First-principles data

Task: estimate the PET-OMAD-S+D3(BJ) (machine-learned potential) result for trigonal AlGa5Sb6 in P3m1 (+1.5% biaxial strain in the (11-20) plane).
Answer: volume 28.2 Å³/atom

Q: What does Stillinger-Weber (force field) give for trigonal ordered Hg0.5Zn0.5S in P3m1 (+1% biaxial strain in the (11-20) plane)?
A: The volume is 22.6 Å³/atom.

Q: What does DFT-PBE give for Sr3Zr2O7 in I4/mmm?
A: The theoretical band gap is 3.20 eV.

Q: What does DFT (LDA) give for farringtonite Mg3P2O8 (+3% shear strain between [100] and [010])?
A: The theoretical band gap is 4.90 eV.

Task: estimate the rSCAN result for hexagonal Al2CuCo in P-6m2.
Answer: magnetic moment 0.27 μB/atom

Q: What does DFT-HSE06 give for monoclinic ordered Sc0.5In0.25Al0.25N in P2/m (-0.5% biaxial strain in the (001) plane)?
A: The theoretical band gap is 2.58 eV.

Task: estimate the DFT-PBEsol result for monoclinic PbIn2HgMg2 in Pm.
Answer: volume 24.0 Å³/atom

Task: estimate the PET-OMat-S (machine-learned potential) result for rhombohedral elemental antimony.
Answer: volume 32.0 Å³/atom
In the lab, it shows a volume of 30.20 Å³/atom (diffraction).

Q: What does PET-OMat-S (machine-learned potential) give for tetragonal Pb2Pt in I4/mcm?
A: The bulk modulus is 64 GPa.

Q: What does DFT-PBE give for Sr2Cu3O4I2 in I4/mmm?
A: The theoretical band gap is 0.00 eV.

Q: What does HSE06@PBE give for Zn2SSe in P3m1?
A: The theoretical band gap is 2.30 eV.

Q: What does PBE+rVV10L give for wurtzite copper monochloride (+2% biaxial strain in the (0001) plane)?
A: The theoretical band gap is 0.43 eV.
Experiment gives unstrained CuCl (γ) a band gap of 3.4 eV (direct).